When Ga2AlN2Sb in Cm, No. 8 is calculated with DFT (PBEsol) (remark: without LO-TO splitting), the highest optical phonon frequency at Γ is 708 cm-1.
When TaVIr2O8 in Immm, No. 71 ((001) biaxial strain, ε = +0.5%) is calculated with DFT (r2SCAN) (remark: without LO-TO splitting), the highest optical phonon frequency at Γ is 818 cm-1.
We ran r²SCAN+D4 on CsRb4Cl5 in Immm (remark: without LO-TO splitting) and found that its highest optical phonon frequency at Γ is 154 cm-1.
We ran rVV10 on Ba2Ca2IBr7 in Cm, No. 8 (constrained to the Sr2Ca2IBr7 lattice) (remark: without LO-TO splitting) and found that its highest optical phonon frequency at Γ is 215 cm-1.
We ran MACE-MPA-0+D3(BJ) (machine-learned potential) on CsPdO6Br in P312, No. 149 (remark: without LO-TO splitting) and found that its highest optical phonon frequency at Γ is 574 cm-1.
When Pd5Ag3 in Cmmm is calculated with PET-OMat-S (machine-learned potential) (remark: without LO-TO splitting), the highest optical phonon frequency at Γ is 191 cm-1.
When Ni3In in Pm-3m (+2.4% uniaxial strain along [001], other dimensions held) is calculated with DFT (PBEsol) (remark: without LO-TO splitting), the highest optical phonon frequency at Γ is 246 cm-1.
When CsSnGaF6 in P1, No. 1 (-3.6% uniaxial strain parallel to [001]) is calculated with DFT (r2SCAN) (remark: doubtful; without LO-TO splitting), the highest optical phonon frequency at Γ is 572 cm-1.
We ran r²SCAN+D4 on LiLa2CuO2S2 in P-4m2, No. 115 ((100) biaxial strain, ε = +1.6%) (remark: without LO-TO splitting) and found that its highest optical phonon frequency at Γ is 484 cm-1.
When BaHfSb2O8 in C2/m, No. 12 is calculated with DFT (PBEsol) (remark: without LO-TO splitting), the highest optical phonon frequency at Γ is 833 cm-1.
When Ti2AuC in R3m, No. 160 is calculated with DFT (PBEsol) (remark: without LO-TO splitting), the highest optical phonon frequency at Γ is 652 cm-1.
When AgCuZnSiSe4 in I-4, No. 82 ((100) biaxial strain, ε = -0.5%) is calculated with HSE12 (remark: without LO-TO splitting), the highest optical phonon frequency at Γ is 423 cm-1.
When RuSi2 in I4/mcm, No. 140 (constrained to the CoSi2 lattice) is calculated with DFT (r2SCAN) (remark: without LO-TO splitting), the highest optical phonon frequency at Γ is 550 cm-1.
We ran PET-OMAD-S (machine-learned potential) on SrCuSeF in P4/nmm (remark: without LO-TO splitting) and found that its highest optical phonon frequency at Γ is 296 cm-1.
When GaAlP2 in P3m1, No. 156 (+2.4% [1-100]/[0001] shear strain) is calculated with DFT (PBEsol) (remark: without LO-TO splitting), the highest optical phonon frequency at Γ is 438 cm-1.
We ran hybrid DFT (HSE06) on PbZnTe2 in P-4m2, No. 115 (remark: without LO-TO splitting) and found that its highest optical phonon frequency at Γ is 172 cm-1.
We ran EAM (force field) on Co2PdPt5 in I4/mmm, No. 139 (-1.2% uniaxial strain parallel to [001]) (remark: without LO-TO splitting) and found that its highest optical phonon frequency at Γ is 228 cm-1.
We ran DFT (LDA) on Ca4SiGe in R-3m, No. 166 (remark: without LO-TO splitting) and found that its highest optical phonon frequency at Γ is 238 cm-1.
When IO2F (iodyl fluoride) in Cc, No. 9 ((010) biaxial strain, ε = +2%) is calculated with r²SCAN+D3(BJ) (remark: doubtful: it relaxed to a cell whose proportions differ from the given one's by over 8%; without LO-TO splitting), the highest optical phonon frequency at Γ is 892 cm-1.
We ran DFT (PBEsol) on Zr4Hf4SiGe3 in I4mm, No. 107 (constrained to the Zr4Ti4SiGe3 lattice) (remark: without LO-TO splitting) and found that its highest optical phonon frequency at Γ is 378 cm-1.
We ran GFN1-xTB (tight binding) on SiC in Imm2 (at 8 GPa) (remark: without LO-TO splitting) and found that its highest optical phonon frequency at Γ is 882 cm-1. Experimentally, SiC (3C (zinc blende), F-43m) at ambient pressure has a highest zone-centre phonon of 797.5 cm⁻¹ (292 K, FTIR reflectance).
When KAg2Cu3P2 in R-3m is calculated with DFT (r2SCAN) (remark: without LO-TO splitting), the highest optical phonon frequency at Γ is 385 cm-1.
When Al2PAs in P3m1, No. 156 ((0001) in-plane biaxial strain of +2.4%, no out-of-plane cell relaxation) is calculated with GFN1-xTB (tight binding) (remark: without LO-TO splitting), the highest optical phonon frequency at Γ is 366 cm-1.
We ran DFT (r2SCAN) on ZrWSi in Pnma, No. 62 (remark: without LO-TO splitting) and found that its highest optical phonon frequency at Γ is 400 cm-1.
We ran DFT (r2SCAN) on rhombohedral aluminum carbide in R-3m, No. 166 (-0.5% uniaxial strain parallel to [1-100]) (remark: without LO-TO splitting) and found that its highest optical phonon frequency at Γ is 886 cm-1. In the lab, unstrained Al4C3 (R-3m) shows a highest zone-centre phonon of 864.4 cm⁻¹ (powder, Raman).
We ran SOGGA on Cd2SrAs2 in P-3m1, No. 164 (remark: without LO-TO splitting) and found that its highest optical phonon frequency at Γ is 172 cm-1.
We ran hybrid DFT (HSE06) on CaLiZrIn in F-43m, No. 216 (remark: without LO-TO splitting) and found that its highest optical phonon frequency at Γ is 303 cm-1.
When ScInY2N4 in C2/m, No. 12 is calculated with hybrid DFT (HSE06) (remark: without LO-TO splitting), the highest optical phonon frequency at Γ is 595 cm-1.
When K2InBr5 in C2, No. 5 is calculated with DFT (r2SCAN) (remark: without LO-TO splitting), the highest optical phonon frequency at Γ is 214 cm-1.
When V3Zn6Al2Ga in C2/m (at 6 GPa) is calculated with DFT (PBEsol) (remark: without LO-TO splitting), the highest optical phonon frequency at Γ is 379 cm-1.
We ran DFT (PBEsol) on Pd3In in Pm-3m, No. 221 (remark: without LO-TO splitting) and found that its highest optical phonon frequency at Γ is 204 cm-1.
When Ta3NbCr2 in P4/mmm, No. 123 is calculated with DFT (r2SCAN) (remark: without LO-TO splitting), the highest optical phonon frequency at Γ is 277 cm-1.